We ran B3LYP on rock-salt RbI (space group Fm-3m, cubic) and found that its isotropic shear modulus is 4.90 GPa, its isotropic Young's modulus is 12.4 GPa, its Poisson's ratio of a randomly oriented polycrystal is 0.267, its C11 is 20.1 GPa, its C12 is 3.2 GPa and its C13 is 3.2 GPa. Experimentally, it has a shear modulus of 5.03 GPa, a Young's modulus of 13 GPa (polycrystal, 298 K), a Poisson's ratio of 0.304 (NaCl structure, polycrystal, 298 K, Voigt-Reuss-Hill average of single-crystal constants, from single-crystal elastic constants), a C11 of 25.56 GPa (cubic, single crystal, 300 K) and a C12 of 3.7 GPa (NaCl structure, single crystal, 298 K, adiabatic, ultrasonic).